Simulation summary

PBEsol+D3(BJ) run on BaGeAs [P-6m2] finished: cell volume per atom = 26.7 Å3/atom
AM05 run on In4AlSb5 [I-4m2], under +2.25% shear between [110] and [001] finished: strain energy E_s = 1.481 meV/atom, σ_shear = 0.633 GPa
HSE run on NbRuNiAl [I-4m2], P = 4 GPa finished: theoretical energy gap = 0.00 eV
r²SCAN run on BaCdBiH [P3m1] finished: cell volume per atom = 27.3 Å3/atom
MACE-MPA-0 (machine-learned potential) run on Na2CuAsTe4 [I-42m] finished: C11 = 17.38 GPa, C12 = 15.69 GPa, C13 = 18.05 GPa, C33 = 38.11 GPa, C44 = 0.24 GPa
r²SCAN run on YScN2 [Cmmm] finished: formation enthalpy = -2.01 eV per atom
PET-OMat-S (machine-learned potential) run on D022 vanadium trialuminide [I4/mmm], under +4.5% shear between [100] and [001] finished: strain energy E_s = 8.875 meV/atom, σ_shear = 4.321 GPa
GGA-PBEsol run on Na2BF5 [I4_1/amd] finished: effective mass of electrons = 0.65 m₀
GGA-PBEsol run on Mg2TeSe [Pmc2_1] finished: maximum zone-centre vibrational frequency of the computational cell = 293.8 cm^-1, ΔE_mix vs. P63mc MgTe and P63mc MgSe = 10.47 meV/atom
rMS-RPBEl run on Hf2Zr2C [P-3m1] finished: formation enthalpy = -0.42 eV per atom
SOGGA run on LaZnPN [R3m] finished: electronic density of states near the Fermi level (within about 0.2 eV) = 0.917 states/eV per atom, mean Fermi velocity ⟨v_F⟩ = 2.518 10⁵ m/s
HSE run on Nb10CoRh [C2/m] finished: electronic density of states near the Fermi level (within about 0.4 eV) = 0.685 states/eV per atom
HSE06+D3(BJ) run on 3R-MoSSe [R3m], +1.5% biaxial (0001) strain at constant perpendicular cell length finished: theoretical minimum direct energy gap = 1.856 eV
PET-OMat-S (machine-learned potential) run on MnRhF6 [R-3] (remark: not the ground state) finished: lowest zone-centre optic mode frequency (negative when imaginary) = 107.8 cm^-1
OFR2 run on Hf3TiGe2 [Fmm2] finished: cell volume per atom = 18.1 Å3/atom
PBEsol+DMFT run on PdSiTe [F-43m] finished: maximum long-time d-shell magnetic moment in the paramagnetic phase = 0.000 Bohr magnetons, instantaneous d-shell moment (maximum over sites) = 0.748 Bohr magnetons, quasi-particle mass in units of the bare band mass = 1.012
r²SCAN+D3(BJ) run on Sr2SCl2 [R-3m] finished: cell volume per atom = 29.6 Å3/atom
r²SCAN run on Ge3C [R3m], uniaxial strain ε = -0.75% along [11-20] finished: cell volume per atom = 17.1 Å3/atom
r²SCAN+D3(BJ)-ATM run on Mg2Sn2GeO8 [C2] finished: cell volume per atom = 11.6 Å3/atom
HSE run on BaTiAs2O8 [P-3m1] (remark: without LO-TO splitting) finished: highest phonon wavenumber at q = 0 (without LO–TO splitting) = 1029 cm^-1
B3PW91 run on Cd6S5Se [P3m1] finished: theoretical energy gap = 2.06 eV
MS1 run on AlB3P2Sb2 [Cmm2] finished: cell volume per atom = 17.1 Å3/atom
r²SCAN run on Zr2InN [R-3m] finished: lowest zone-centre optic mode frequency (negative when imaginary) = 89.33 cm^-1
B3LYP run on α-bismuth(III) oxide, ε_biax = -0.8% in the (001) plane finished: theoretical energy gap = 3.80 eV; vs measured: unstrained Bi2O3 (α, monoclinic, P21/c): band gap 2.85 eV
GGA-PBEsol run on fluorite-type stannic oxide finished: cell volume per atom = 11.0 Å3/atom; vs measured: SnO2 (P42/mnm): volume 11.91 Å³/atom (diffraction)
HISS run on SrLa2S2F4 [I4/mmm] finished: cell volume per atom = 18.0 Å3/atom
r²SCAN+SOC run on Cd9Li [P4/mmm] finished: cell volume per atom = 20.9 Å3/atom
GGA-PBEsol run on Mg5ZnO6 [P-6m2], P = 4 GPa (remark: without LO-TO splitting) finished: highest phonon wavenumber at q = 0 (without LO–TO splitting) = 635 cm^-1
r²SCAN run on Mg5Pt3 [Cmmm] (remark: doubtful: the k-mesh, or the interpolation on it, may be too coarse) finished: lattice parameter along the a axis = 6.981 Å, lattice parameter b = 8.737 Å, lattice constant c = 4.323 Å
HSE run on Ba2CuO3 [Immm], +1% [001] uniaxial strain, lateral dimensions fixed finished: electronic density of states near the Fermi level (within about 0.2 eV) = 0.090 states/eV per atom, strain energy E_s = 0.819 meV/atom, uniaxial stress (tension positive) = 1.451 GPa
vdW-DF3-opt1 run on Mg2CdTe3 [Cmc2_1] finished: formation enthalpy = -0.70 eV per atom
B3LYP run on LiZn2GaS4 [I-42m] finished: theoretical minimum direct energy gap = 4.030 eV